Simulation summary

- Au2CuZn4 (R-3m), point defect Cu(Zn)^{0} (13-fold site), supercell size: 28 atoms, reference: pure elements: HSE06 hybrid DFT (remark: doubtful: it includes the strain energy of another functional's geometry) formation energy 0.28 eV
- Mg2ScBiO6 (R3), Sn substituting for Sc, 1 in 7: r²SCAN+D3(BJ)-ATM ΔE_sub 5.20 eV
- (100) BeZn4Se3Te2 surface (Imm2), film 6.1 angstroms in thickness: HSE06 hybrid DFT electron affinity (EA) 3.56 eV
- (001) MoGe2O6 surface (C2/c), film 5.3 angstroms in thickness: r2SCAN meta-GGA computed bandgap 2.25 eV
- InGaSe3 (C2/m): EV93 electron effective mass m* 0.19 m0
- MnNiCu2 (I4/mmm): MACE-MPA-0 (machine-learned potential) polycrystalline shear modulus in the Voigt-Reuss-Hill approximation 60.86 GPa, modulus of elasticity (Hill average) 160.7 GPa, elastic constant C11 187.4 GPa, elastic constant C12 145.8 GPa, elastic constant C13 118.2 GPa, elastic constant C33 204.1 GPa
- Sc3Rh4Ga (R-3m), point defect V(Sc)^{0} (8-fold site), cell size N_atoms = 32: r2SCAN meta-GGA density of electronic states g(E) within roughly 0.4 eV on either side of the Fermi level 0.311 states/eV per atom
- LaSc3O6 (R3): HSE06 hybrid DFT mixing energy relative to La2O3 and Sc2O3 in the R-3c structure 4.461 meV/atom
- CuIrGeS4 (Imma), point defect S(Ir)^{0}, supercell size: 28 atoms, reference: pure elements: HSE06 hybrid DFT (remark: doubtful: it includes the strain energy of another functional's geometry) formation energy 5.29 eV
- MgY3Pd2CuAl2 (Amm2), (010) surface, 6.2 Å film: HSE06 hybrid DFT (remark: doubtful: it includes the strain energy of another functional's geometry) surface energy 1.44 J/m²
- AgAlS2 (P3m1), point defect Ge(Al), dopant: Ge, 11.1%: HSE06 hybrid DFT (remark: doubtful) computed largest energy gap near the Fermi level 1.252 eV [lab value: undoped AgAlS2 (chalcopyrite, I-42d): band gap = 3.13 eV]
- PtAu5Cu6 (Immm): HSE03 computed bandgap 0.00 eV
- Ba8Mg (I4/mmm), (110) surface, 10.1 Å film: BEEF-vdW (remark: doubtful: it includes the strain energy of another functional's geometry) surface energy 0.36 J/m²
- Y4AsTe3 (I4/mmm): HSE06 hybrid DFT computed bandgap 0.00 eV
- CuBC4N4 (P-43m), point defect Bi(Cu), 1 of 4 replaced: HSEsol (remark: doubtful: the cell isn't fully relaxed) computed largest energy gap near the Fermi level 2.036 eV, computed E_gap (HOMO-LUMO) 1.932 eV
- Pt3AuZn2 (P4/mmm): PET-MAD-S 1.6 (machine-learned potential) E_f -0.43 eV atom⁻¹
- (11-20) CrB2 surface (R-3m), film 4.3 angstroms in thickness: HSE06 hybrid DFT electron work function 5.16 eV [lab value: CrB2 (P6/mmm): work function = 3.36 eV (probably effective work function, thermionic emission)]
- AgSnSb (F-43m): HSE06 hybrid DFT (remark: doubtful: it includes the strain energy of another functional's geometry) E_f 0.08 eV atom⁻¹
- tetragonal scheelite BiVO4, point defect Te(V), 1 of 4 replaced: LMBJ total magnetic moment per cell 1 μB, maximum site-projected spin moment 0.237 μB
- Ta3IrRh2 (P4/mmm): PET-MAD-S 1.6 (machine-learned potential) K_0 220 GPa
- CoPdSb2 (P-3m1), point defect V(Pd)^{0}, cell size N_atoms = 36: r2SCAN meta-GGA density of electronic states g(E) within roughly 0.4 eV on either side of the Fermi level 0.580 states/eV per atom
- In3GaS3Se3 (R3), point defect V(S)^{0}, supercell size: 40 atoms, reference: pure elements: DFT (PBEsol) formation energy 1.91 eV
- (010) Hf3Ti2TaN6 surface (C2/m), film 9.3 angstroms in thickness: r2SCAN meta-GGA surface energy 2.66 J/m²
- SrCa3Zn2 (P4mm): DFT (PBEsol) elastic constant C33 35.44 GPa, elastic constant C44 16.21 GPa, Poisson's ratio (Hill) 0.234, longitudinal acoustic velocity (polycrystalline average) 3.871 km s⁻¹, isotropic aggregate V_S 2.283 km s⁻¹, Debye temperature derived from elastic moduli 241.1 K
- Ca3SnF2 (Cmcm), Na substituting for Ca (4-fold site), 1 in 12: GAM (remark: doubtful: the moment doesn't fit the electron count, so bands are partly filled on this k-mesh) total magnetic moment per cell 0.830 μB, maximum site-projected spin moment 0.068 μB
- (101) Y2ScCu3 surface (P4/mmm), film 15.9 angstroms in thickness: r2SCAN meta-GGA density of electronic states g(E) within roughly 0.2 eV on either side of the Fermi level 0.691 states/eV per atom
- (001) Ta3Au2 surface (I4/mmm), film 15.2 angstroms in thickness: r²SCAN+SOC electron work function 5.00 eV
- (101) Tl2WBr6 surface (I4/m), film 17.6 angstroms in thickness: PET-OMAD-S (machine-learned potential) surface energy 0.07 J/m²
- TaNbCN (P3m1), neutral Nb vacancy (site 3 of 3), 48-atom cell: HSE06 hybrid DFT density of electronic states g(E) within roughly 0.4 eV on either side of the Fermi level 0.283 states/eV per atom
- Cs2PtP2 (Cmcm), neutral P vacancy, 30-atom cell, from the pure elements: r²SCAN+D3(BJ) (remark: doubtful: it includes the strain energy of another functional's geometry) formation energy 2.01 eV
- Ta2Se (P4/nmm), sheet, 3 layers: HSE06+D3(BJ) computed bandgap 0.00 eV [lab value: bulk Ta2Se (P4/nmm): band gap = 0 eV (a metal, no gap)]
- ZrSSe (Pmn21), nanosheet, 2 monolayers: r²SCAN+D3(BJ) computed lowest direct band-gap energy E_dir 1.086 eV